With LDA, we obtain for h-BN (+1.6% uniaxial strain along [11-20], other dimensions held) (remark: without LO-TO splitting) a highest phonon wavenumber at q = 0 (without LO–TO splitting) of 1387 cm^-1. In the lab, unstrained BN (hexagonal, AA' stacking, P63/mmc) shows a highest zone-centre phonon of 1366 cm⁻¹ (Raman spectroscopy).
Calculations on YPt2SnP (P4/nmm) with PBE yield a formation energy from the elements of -0.84 eV/atom.